Simulation summary

[r²SCAN] β′-MoO3, molybdenum-site silicon (4-fold site), 1/8 substitution: lattice parameter a = 7.208 angstrom, b = 7.433 angstrom, c = 10.51 angstrom, mean distance between the dopant and its 4 nearest neighbours = 1.751 angstrom, volume change per atom = -3.667 %
[r²SCAN] (11-20) Sr2RhGa surface (R3m, no. 160), film thickness 10.7 Å: specific surface energy = 0.7 J/m^2
[WC] AgIn4 (I4/m), (100) surface, 6.9 Å film: theoretical VBM–CBM gap = 0.0 eV
[mBEEF] HfTiAsP (P-3m1, no. 164), arsenic-site antimony, 1/8 substitution: density of electronic states g(E) within roughly 0.4 eV on either side of the Fermi level = 0.342 states/eV per atom
[MACE-MPA-0 (machine-learned potential)] RuSeTe (P21/c), Bi substituting for Te, 1 in 8: energy of substitution = 0.6 eV
[GGA-PBEsol] LaRuNiGa2 (P4/nmm, no. 129), neutral gallium vacancy (4-fold site), supercell size: 30 atoms: density of electronic states g(E) within roughly 0.4 eV on either side of the Fermi level = 0.703 states/eV per atom
[GGA-PBEsol] (11-20) Sc2Pd3Sn2 surface (R3m, no. 160), film thickness 11.3 Å: density of electronic states g(E) within roughly 0.2 eV on either side of the Fermi level = 0.676 states/eV per atom
[r2SCAN+SOC] (110) ScTe surface (P4/nmm, no. 129), film thickness 8.4 Å (remark: doubtful): vacuum work function = 3.3 eV
[optB88-vdW] (101) Ta2W3 surface (P4/mmm, no. 123), film thickness 12.5 Å: density of electronic states g(E) within roughly 0.2 eV on either side of the Fermi level = 0.787 states/eV per atom
[r²SCAN] La2Pd3AuSb4 (P-4m2, no. 115), neutral antisite gold on the lanthanum sublattice, 30-site supercell, all Δμ = 0 relative to the elemental phases (remark: doubtful: the cell's symmetry or starting geometry may have kept it from a lower structure): defect formation energy = 4.6 eV
[GGA-PBEsol] K4Ta3NbO12 (R-3m, no. 166), potassium-site calcium (site 1 of 2), 1/8 substitution: energy of substitution = -1.7 eV
[r2SCAN+D3(BJ)] SiBiTe3 (R-3, no. 148), 2D slab, 1-layer: average electron effective mass = 0.15 m0
[GGA-PBEsol] Ta2MoN3 (P-6m2, no. 187), nitrogen-site arsenic (next to 6 Ta), 1/12 substitution: energy of substitution = 5.3 eV
[HSEsol] (100) EuFCl surface (P4/nmm, no. 129), film thickness 4.0 Å: IP = 4.7 eV
[GGA-PBEsol] VCuAl (P4/nmm, no. 129): density of electronic states g(E) within roughly 0.4 eV on either side of the Fermi level = 0.587 states/eV per atom
[SCAN] (010) LiMgInO3 surface (Imm2, no. 44), film thickness 8.6 Å: E_vac − E_CBM = 2.8 eV
[r2SCAN+rVV10] Mn2Cr3AlSe8 (R-3m, no. 166), selenium-site arsenic (next to 3 Cr and 1 Mn), 1/16 substitution: theoretical largest eigenvalue gap in the neighborhood of the Fermi level = 0.489 eV, theoretical HOMO-LUMO gap = 0.000 eV
[EAM (force field)] (010) Co5Pt6Cu surface (Cmmm, no. 65), film thickness 5.7 Å: specific surface energy = 2.6 J/m^2
[r²SCAN] Cr3WB4 (Pc, no. 7): density ρ = 9.009 g/cm³, average nearest-neighbor distance = 1.990 angstrom, lattice parameter a = 4.200 angstrom, b = 4.200 angstrom, c = 8.278 angstrom, lattice angle β of the conventional cell = 104.7 °
[HISS] PtAu3 (C2/m), neutral Pt vacancy, 32-atom cell: density of electronic states g(E) within roughly 0.4 eV on either side of the Fermi level = 0.205 states/eV per atom
[r²SCAN] SrCuF4 (I4/mcm, no. 140): lattice parameter a = 5.659 angstrom, c = 10.59 angstrom; vs experimental value: a = 5.643, c = 10.672 Å (diffraction)
[PBEsol+SOC] MgTaRh2 (P4/mmm, no. 123): softest optical mode frequency at q = 0 (negative if unstable) = 108.2 cm-1
[rMS-RPBEl] MoFe4Pt (F-43m, no. 216), neutral molybdenum vacancy, supercell size: 24 atoms (remark: doubtful): density of electronic states g(E) within roughly 0.4 eV on either side of the Fermi level = 0.787 states/eV per atom, spin polarization near the Fermi level = -12.72 %, net spin magnetisation per cell = 34.01 Bohr magnetons, maximum local spin moment = 2.346 Bohr magnetons
[GGA-PBEsol] YRhPdZn (F-43m, no. 216): theoretical VBM–CBM gap = 0.0 eV